trigonal Ga4Te3Se (P3m1, No. 156), shear strain of +0.75% between the [0001] and [11-20] directions by rVV10 (remark: without LO-TO splitting) -> highest phonon wavenumber at q = 0 (without LO–TO splitting) 270 cm⁻¹
La5Ag (P4/mmm), +2% biaxial strain in the (110) plane by PET-OMat-S (machine-learned potential) (remark: without LO-TO splitting) -> highest phonon wavenumber at q = 0 (without LO–TO splitting) 94 cm⁻¹
trigonal Au2ScYGe2 (P3m1, No. 156), +1.6% equibiaxial strain in (0001) by PET-OMat-S (machine-learned potential) (remark: without LO-TO splitting) -> highest phonon wavenumber at q = 0 (without LO–TO splitting) 219 cm⁻¹
orthorhombic TlK2Cl3 (Immm, No. 71), +0.5% equibiaxial strain in (100) by HSE06 (remark: without LO-TO splitting) -> highest phonon wavenumber at q = 0 (without LO–TO splitting) 134 cm⁻¹
α-O (C2/m, No. 12) by rVV10 (remark: without LO-TO splitting) -> highest phonon wavenumber at q = 0 (without LO–TO splitting) 1495 cm⁻¹
orthorhombic CuAg5 (Pmmm, No. 47) by PET-MAD-S 1.6 (machine-learned potential) (remark: without LO-TO splitting) -> highest phonon wavenumber at q = 0 (without LO–TO splitting) 166 cm⁻¹
Ta2Si (P-3m1), -3% biaxial strain in the (10-10) plane by HSE06 (remark: without LO-TO splitting) -> highest phonon wavenumber at q = 0 (without LO–TO splitting) 448 cm⁻¹
Zn4SSe3 (Pmmm) by HSE06 (remark: without LO-TO splitting) -> highest phonon wavenumber at q = 0 (without LO–TO splitting) 221 cm⁻¹
rhombohedral Al4In3P4As3 (R3m, No. 160), in the unit cell of In3Al4P4Sb3 by PET-OMat-S (machine-learned potential) (remark: without LO-TO splitting) -> highest phonon wavenumber at q = 0 (without LO–TO splitting) 378 cm⁻¹
rhombohedral BiNa2KBr6 (R3, No. 146), -0.8% equibiaxial strain in (0001) by HSE06 (remark: without LO-TO splitting) -> highest phonon wavenumber at q = 0 (without LO–TO splitting) 165 cm⁻¹
Cd4Hg2STe5 (P3m1) by r2SCAN (remark: without LO-TO splitting) -> highest phonon wavenumber at q = 0 (without LO–TO splitting) 261 cm⁻¹
BiSbS2F2 (Pmn21) by rVV10 (remark: without LO-TO splitting) -> highest phonon wavenumber at q = 0 (without LO–TO splitting) 322 cm⁻¹
Ca2Bi2O7 (P-1) by PET-OMat-S (machine-learned potential) (remark: without LO-TO splitting) -> highest phonon wavenumber at q = 0 (without LO–TO splitting) 631 cm⁻¹
tetragonal AlInZr2 (P4/mmm, No. 123), -1% equibiaxial strain in (100) by PET-MAD-S 1.6 (machine-learned potential) (remark: without LO-TO splitting) -> highest phonon wavenumber at q = 0 (without LO–TO splitting) 312 cm⁻¹
Sc2AlN3 (P-3m1), +0.8% biaxial strain in the (0001) plane by r2SCAN (remark: without LO-TO splitting) -> highest phonon wavenumber at q = 0 (without LO–TO splitting) 708 cm⁻¹
La4Sb2S3 (P-3m1) by PET-OMAD-S+D3(BJ) (machine-learned potential) (remark: without LO-TO splitting) -> highest phonon wavenumber at q = 0 (without LO–TO splitting) 266 cm⁻¹
trigonal ZrHfSe2Te2 (P-3m1, No. 164) by optB88-vdW (remark: without LO-TO splitting) -> highest phonon wavenumber at q = 0 (without LO–TO splitting) 221 cm⁻¹
tetragonal Ge5C3 (I-42m, No. 121) by PBEsol (remark: without LO-TO splitting) -> highest phonon wavenumber at q = 0 (without LO–TO splitting) 648 cm⁻¹
LiNi2P2 (I4/mmm), +4.5% biaxial strain in the (001) plane, other dimensions held by r2SCAN (remark: without LO-TO splitting) -> highest phonon wavenumber at q = 0 (without LO–TO splitting) 390 cm⁻¹
monoclinic GeInF5 (C2/c, No. 15) by r2SCAN (remark: without LO-TO splitting) -> highest phonon wavenumber at q = 0 (without LO–TO splitting) 560 cm⁻¹
2H-VS2 by LDA (remark: doubtful; without LO-TO splitting) -> highest phonon wavenumber at q = 0 (without LO–TO splitting) 453 cm⁻¹; vs measured: VS2 (P-3m1): highest zone-centre phonon 390 cm⁻¹ (powder, 5 K, far-infrared absorption in a CsI pellet)
rhombohedral HgHfTe2 (R-3m, No. 166) by PBEsol (remark: without LO-TO splitting) -> highest phonon wavenumber at q = 0 (without LO–TO splitting) 183 cm⁻¹
tetragonal Ni2CaSiAs (I4mm, No. 107) by PET-OMat-S (machine-learned potential) (remark: without LO-TO splitting) -> highest phonon wavenumber at q = 0 (without LO–TO splitting) 339 cm⁻¹
trigonal AlGaIn2P4 (P3m1, No. 156) by PBEsol (remark: without LO-TO splitting) -> highest phonon wavenumber at q = 0 (without LO–TO splitting) 431 cm⁻¹